LuScH4F2 [I4/mmm] (using the LuAlH4F2 cell parameters) was studied in HSE12s, where its computed band gap equals 3.5 eV.

Within hybrid DFT (HSE06), GeSnSSe$_3$ [#8] (on the lattice of TiSnSSe3) is found to have a computed band gap of 0.7 eV.

Within DFT-LDA, C$_{20}$H$_{12}$N$_4$NiS$_8$ [#2] (at 3 GPa) is found to have a density of states within about 0.4 eV of the Fermi level of 0.105 states/eV per atom and a largest spin moment on one atom of 0.000 μB.

Ni$_2$Pd$_9$Te [#123] was studied in SOGGA11, where its magnetic moment equals 0.2 μB per atom.

Within vdW-DF2, Pb$_3$SeTe$_2$ [#15] (remark: doubtful: it includes the strain energy of another functional's geometry) is found to have a formation energy of -0.5 eV per atom.

Within DFT (PBEsol), chalcopyrite cadmium germanium diphosphide (+3% biaxial strain in the (001) plane) is found to have an energy relative to the unstrained cell of 11.13 meV/atom and a mean in-plane stress, positive in tension of 2.623 GPa.

In$_4$Lu [#11] was studied in DFT (r2SCAN) (remark: doubtful: it includes the strain energy of another functional's geometry), where its formation energy equals -0.3 eV per atom.

Within CHGNet 0.3.0 (machine-learned potential), Cu [Fm-3m] is found to have a shear modulus (Hill average) of 31.10 GPa, a Young's modulus (Hill average) of 87.97 GPa, an elastic constant C11 of 188.8 GPa, an elastic constant C12 of 161.9 GPa, an elastic constant C44 of 53.96 GPa and a Poisson's ratio (Hill average) of 0.414. Experimentally, it has a shear modulus of 44 GPa (approximate), a Young's modulus of 125 GPa (fcc), a C11 of 170 GPa (single crystal, 300 K, ultrasonic pulse-echo), a C12 of 121 GPa (fcc, single crystal, 298 K), a C44 of 75.4 GPa (at room temperature, by averaging published measurements, on single crystals) and a Poisson's ratio of 0.35 (fcc).

Within MACE-MPA-0 (machine-learned potential), In2Al4PSb5 [Cm] is found to have a bulk modulus of 50 GPa.

Within MACE-MPA-0 (machine-learned potential), TaYN$_2$ [#156] (P3m1 order with 38% unlike pairs) is found to have a shear modulus (Hill average) of 130.8 GPa, a Young's modulus (Hill average) of 335.3 GPa, a highest zone-centre vibration of the computed cell of 611.7 cm⁻¹, an energy relative to the P63/mmc order of 88.81 meV/atom, a Poisson's ratio (Hill average) of 0.281 and a longitudinal speed of sound in a polycrystal of 6.519 km/s.

Within DFT-LDA, CsK5Sb2 [P3m1] is found to have an elastic constant C33 of 34.72 GPa, an elastic constant C44 of 5.62 GPa, a Poisson's ratio (Hill average) of 0.295, a longitudinal speed of sound in a polycrystal of 3.043 km/s, a transverse speed of sound in a polycrystal of 1.640 km/s and an elastic Debye temperature of 159.2 K.

Pb4HgSeTe4 [I4/mmm] was studied in hybrid DFT (HSE06), where its computed smallest direct gap equals 1.243 eV and its median energy of the optical transitions equals 2.601 eV.

Within BLYP, TiNbMoCu [Pmmm] (+1.5% biaxial strain in the (001) plane, other dimensions held) is found to have a density of states within about 0.4 eV of the Fermi level of 0.907 states/eV per atom.

zircon-type ytterbium orthoarsenate was studied in DFT (r2SCAN), where its electron effective mass equals 0.44 electron masses.

Cd$_3$In$_4$ [#166] was studied in DFT (r2SCAN) (remark: doubtful), where its density of states within about 0.2 eV of the Fermi level equals 0.429 states/eV per atom.

Within PBEsol+SOC, UPSe [P4/nmm] (+2.4% uniaxial strain along [001]) is found to have a density of states within about 0.2 eV of the Fermi level of 1.611 states/eV per atom, a largest spin moment on one atom of 1.538 μB and a largest orbital moment on one atom, in size of 2.047 μB. Measurements on unstrained UPSe (P4/nmm) find an ordered moment of 1.35 μB (for U, 4 K, neutron powder diffraction).